DFT results

PBE run on wurtzite boron monoarsenide in P6₃mc, #186, (0001) biaxial strain, ε = -2% finished: static relative permittivity = 9.7
MACE-MPA-0 (machine-learned potential) run on GaMn₂Ni₄Tl in R-3m, #166 finished: bulk modulus B = 127 GPa
HSE06@PBE run on LiS₈Sb₃ in P2₁/c, #14, at a pressure of 3 GPa finished: calculated smallest direct gap = 0.900 eV
PET-MAD-S 1.6 (machine-learned potential) run on GeSiSn₂ in C222, #21 finished: atomic volume = 22.6 Å^3/atom
PBE+U run on AgCrO₃Rb in Pnma, #62 finished: magnetic moment per atom = 0.33 Bohr magnetons per atom
PBEsol run on Fe2InP in P21, -2.4% biaxial strain in the (100) plane, other dimensions held (remark: doubtful) finished: E_strained − E_unstrained = 14.72 meV per atom
r2SCAN+rVV10 run on HfMn₄Zr in P6₃mc, #186, ferromagnetic finished: near-Fermi-level density of states (DOS, window half-width ≈ 0.4 eV) = 0.830 states/eV per atom, spin polarization near E_F = 22.69 %, largest atomic spin magnetic moment = 2.178 μB
HSE06@PBE run on BiGe₂SbSe₅ in P3m1, #156 finished: calculated smallest direct gap = 0.513 eV
PBEsol run on orthorhombic strontium tin oxide in Pnma, #62 finished: formation enthalpy = -2.33 eV/atom
PBE run on Ir₂O₈RuW in Cmmm, #65, (100) biaxial strain, ε = -3% finished: near-Fermi-level density of states (DOS, window half-width ≈ 0.4 eV) = 0.397 states/eV per atom, E_strained − E_unstrained = 41.12 meV per atom, direction-averaged in-plane stress σ_ip (positive for tension) = -20.45 GPa
HSEsol run on MoSe₄W, two-dimensional structure, uniaxial strain of +1.5% in the sheet plane, transverse to the shortest primitive vector finished: IP = 5.73 eV
PET-OMAD-S (machine-learned potential) run on As₄LiNaSn₄ in P2/m, #10, (001) biaxial strain, ε = +0.8% finished: atomic volume = 24.5 Å^3/atom
PBE run on La₂S₂Te in I4/mmm, #139, at a pressure of 2 GPa finished: calculated smallest direct gap = 1.077 eV
SevenNet-0 (machine-learned potential) run on NiPt in R-3m, +2% biaxial strain in the (0001) plane, other dimensions held finished: E_strained − E_unstrained = 19.61 meV per atom, direction-averaged in-plane stress σ_ip (positive for tension) = 10.64 GPa
HSE06 run on S₅Sn₄Zn in I4/mmm, #139, at a pressure of 4.5 GPa (remark: doubtful: the gap is so narrow that the bands may be crossed or inverted) finished: calculated band gap E_g = 0.14 eV
Stillinger-Weber (force field) run on Hg3SSeTe in P3m1 finished: C44 = 16.40 GPa, Poisson's ratio (Voigt–Reuss–Hill average) = 0.351, longitudinal sound velocity v_l (polycrystalline) = 3.005 km/s, S-wave velocity of the polycrystalline material = 1.440 km/s, elastic-constant Debye temperature T_D = 157.5 K
vdW-DF run on AlLi₂Rh in F-43m, #216 finished: near-Fermi-level density of states (DOS, window half-width ≈ 0.2 eV) = 0.348 states/eV per atom, average v_F = 7.530 10⁵ m/s
r2SCAN run on KNaNiF4 in P4/mmm finished: largest atomic spin magnetic moment = 1.730 μB
PBE0 run on silicon(IV) oxide in P2₁3, #198 finished: calculated band gap E_g = 8.22 eV [experimental value: SiO2 (P3221): optical gap = 8.5 eV (the onset of absorption, not the exciton's peak, at 80 K, by optical absorption, on a single crystal)]
PBE run on MoN₂Ti in P4/mmm, #123 finished: unit cell dimension a = 3.031 angstrom, cell parameter along the c axis = 4.309 angstrom, mass density = 7.211 g/cc, avg. NN distance r_NN = 2.143 angstrom
MACE-MPA-0 (machine-learned potential) run on Cd₄HgS₅ in I-4, #82 (remark: without LO-TO splitting) finished: highest optical phonon frequency at Γ = 261 cm^-1
PBEsol run on hafnium(IV) chloride in P2/c, #13 finished: calculated band gap E_g = 3.94 eV
LDA+SOC run on Si₄TaTi₂V in Pmmm, #47, under uniaxial strain of -1.5% in the [010] direction finished: calculated band gap E_g = 0.00 eV
r2SCAN run on AsGaInP in R3m, #160, +1.5% axial strain along [0001] at fixed cross-section finished: frequency of the lowest Γ-point optical mode (negative values denote imaginary frequencies) = 65.54 cm^-1
r2SCAN+rVV10 run on Bi₂SeTe₂ in R-3m, #166 finished: calculated smallest direct gap = 0.247 eV [experimental value: band gap = 0.3 eV (n-type)]
rSCAN run on K₂NbO₆Ta in P4/mmm, #123 finished: calculated band gap E_g = 1.95 eV [experimental value: KTa0.5Nb0.5O3 (alloy): band gap = 3.6 eV]
PBE run on Ge₂N₄Sn in Pm, #6, under uniaxial strain of -2.25% in the [100] direction (remark: doubtful) finished: m_h* (harmonic average over directions) = 2.358 m_e
PET-MAD-S 1.6 (machine-learned potential) run on Pb₂Se₂SnTe in I4mm, #107, under uniaxial strain of -1.5% in the [100] direction finished: E_strained − E_unstrained = 0.865 meV per atom, uniaxial tensile stress (negative in compression) = -0.592 GPa
Stillinger-Weber (force field) run on Cd₂Hg₂S₂SeTe in Pm, #6, under uniaxial strain of +2.4% in the [001] direction finished: atomic volume = 28.0 Å^3/atom
r2SCAN run on B2 thallium monobromide finished: atomic volume = 31.9 Å^3/atom [experimental value: volume = 31.52 Å³/atom (diffraction)]
PBEsol run on Al₅GaN₆ in P31m, #157 finished: frequency of the lowest Γ-point optical mode (negative values denote imaginary frequencies) = 202.2 cm^-1, orientationally averaged electronic relative permittivity ε_r,∞ = 4.743, long-wavelength index of refraction (isotropic average) = 2.178, birefringence n_∥ − n_⊥ relative to the optic axis = 0.048
PET-OMat-S (machine-learned potential) run on 4H-Au in P63/mmc finished: frequency of the lowest Γ-point optical mode (negative values denote imaginary frequencies) = 20.69 cm^-1